Computed values

[DFT-LDA] monoclinic In4Sc2Te5S3 (Pm): electronic density of states near the Fermi level (within about 0.4 eV) = 0.311 states/eV per atom
[HLE17] SrAs (P-6m2), (11-20) surface, 14.4 Å film: electron affinity (EA) = 2.93 eV
[DFT (PBEsol)] rhombohedral AlSc6N7 (R-3), neutral nitrogen vacancy (next to 1 Al and 5 Sc), pure-element reservoirs, 28-atom supercell: E_form = 3.29 eV
[DFT (PBEsol)] tetragonal Pd3V2 (110) surface (I4/mmm), film thickness 7.6 Å: work function Φ = 4.57 eV
[MS0] tetragonal GaAgAu2Ba (I-4m2), neutral gold vacancy, 25-atom supercell: electronic density of states near the Fermi level (within about 0.4 eV) = 0.449 states/eV per atom
[DFT (PBEsol)] CdHg3STe3 (Amm2), Zn substituting for Cd, 1 in 4: substitution energy E_sub = 0.16 eV
[r2SCAN-L] orthorhombic WTa2Ge6 (C222), bismuth-on-germanium substitution (next to 5 Ge, 2 Ta and 3 W), sublattice concentration 1/24: electronic density of states near the Fermi level (within about 0.4 eV) = 0.349 states/eV per atom
[OFR2] MoReSn2S8 (P1), Sb substituting for Sn (site 1 of 2), 1 in 6 (remark: doubtful: it includes the strain energy of another functional's geometry): substitution energy E_sub = 0.53 eV
[DFT (PBEsol)] monoclinic MoTa (100) surface (C2/m), film thickness 15.9 Å: calculated band gap = 0.00 eV
[rVV10] ZrWMo2S8 (P-6m2), neutral S vacancy (site 4 of 4), 36-atom cell, from the pure elements: E_form = 2.45 eV
[PBEsol+SOC] tetragonal Al2Ni2PtCo (P4mm): magnetic moment = 0.23 μ_B/atom
[r2SCAN+D3(BJ)] rhombohedral Ta2BSe2 (R-3m), ultrathin sheet, 3-layer-thick film: electronic density of states near the Fermi level (within about 0.2 eV) = 0.305 states/eV per atom
[HSE06 hybrid DFT] tetragonal Pt2Rh5 (100) surface (I4/mmm), film thickness 5.4 Å (remark: doubtful: the cells may differ in a second way, such as a distortion that only some of them made, so their differences needn't come from the stated change): electronic density of states near the Fermi level (within about 0.2 eV) = 1.043 states/eV per atom
[rSCAN] ADP (H6PNO4) (I-42d), silicon-on-phosphorus substitution, sublattice concentration 1/4 (remark: doubtful: it includes the strain energy of another functional's geometry): substitution energy E_sub = 1.23 eV
[DFT (PBEsol)] triclinic ScY5AsS5 (P1): polycrystalline P-wave velocity = 5.851 km s⁻¹, shear sound speed (polycrystalline) = 3.247 km s⁻¹, Debye temperature from elastic constants = 394.2 K
[mBEEF] orthorhombic NiCo3 (Pmmn): electronic density of states near the Fermi level (within about 0.2 eV) = 0.551 states/eV per atom, near-EF spin polarization = -56.21 %, largest on-site spin moment = 1.848 μB
[r2SCAN+D3(BJ)-ATM] monoclinic Zn2HgCd2S5 (010) surface (Cm), film thickness 6.0 Å: IP = 6.04 eV
[HSE06 hybrid DFT] trigonal SnInSb (P3m1): electronic density of states near the Fermi level (within about 0.2 eV) = 0.340 states/eV per atom, average electron speed at the Fermi level = 9.419 10⁵ m/s
[HSE06 hybrid DFT] monoclinic Zn5Pd6Fe (100) surface (C2/m), film thickness 6.5 Å: calculated band gap = 0.00 eV
[r2SCAN meta-GGA] tetragonal RbCs3Te2 (P-4m2), neutral tellurium vacancy, 24-atom supercell: calculated largest energy gap near the Fermi level = 1.609 eV, calculated E_LUMO − E_HOMO = 0.507 eV
[rMS-RPBEl] hexagonal Rh5W (P-62m), neutral tungsten on the rhodium site (next to 10 Rh and 2 W), 36-atom supercell: electronic density of states near the Fermi level (within about 0.4 eV) = 0.955 states/eV per atom
[HSE06 hybrid DFT] Sn2TeSe6, ultrathin sheet: calculated largest energy gap near the Fermi level = 1.058 eV, calculated E_LUMO − E_HOMO = 1.058 eV
[r2SCAN meta-GGA] monoclinic AlTa5 (P2/m): electronic density of states near the Fermi level (within about 0.4 eV) = 0.912 states/eV per atom
[DFT-LDA] tetragonal Ni5Ru4V4 (100) surface (I4/m), film thickness 4.6 Å: work function Φ = 4.04 eV
[WC] PdAuBi6 (R-3), neutral Au-on-Pd antisite, 32-atom cell: electronic density of states near the Fermi level (within about 0.4 eV) = 0.500 states/eV per atom
[DFT (PBEsol)] Sc3Pd2Ni (P4/mmm), neutral O interstitial, 24-atom cell, from the pure elements: E_form = -3.07 eV
[r2SCAN meta-GGA] orthorhombic NbTi3Zr2N6 (Pmm2), neutral nitrogen vacancy (site 2 of 6), 48-atom supercell: mean radial shift ⟨Δr⟩ of the defect's first neighbours (negative if inward) = 0.073 Å, largest host-atom relaxation distance = 0.115 Å
[r2SCAN meta-GGA] cubic scandium orthoaluminate (Pm-3m): cell volume per atom = 9.4 Å³/atom; vs observed: ScAlO3 (Pnma): volume 9.30 Å³/atom (283 K, diffraction)
[BEEF-vdW] cubic ZnCuPtTa (F-43m), iron-on-platinum substitution, sublattice concentration 1/8 (remark: doubtful: it includes the strain energy of another functional's geometry): substitution energy E_sub = 1.43 eV
[HSE06 hybrid DFT] hexagonal Pb3Zr5As (P63/mcm), zinc-on-arsenic substitution, sublattice concentration 1/4: electronic density of states near the Fermi level (within about 0.4 eV) = 0.446 states/eV per atom
[r2SCAN meta-GGA] CaCoSb2 (P4/nmm), (101) surface, 7.8 Å film: electronic density of states near the Fermi level (within about 0.2 eV) = 0.538 states/eV per atom, near-EF spin polarization = 15.97 %, largest on-site spin moment = 2.037 μB
[rev-vdW-DF2] Nb3W3Al2 (R32) (remark: doubtful: it includes the strain energy of another functional's geometry): enthalpy of formation = -0.08 eV atom⁻¹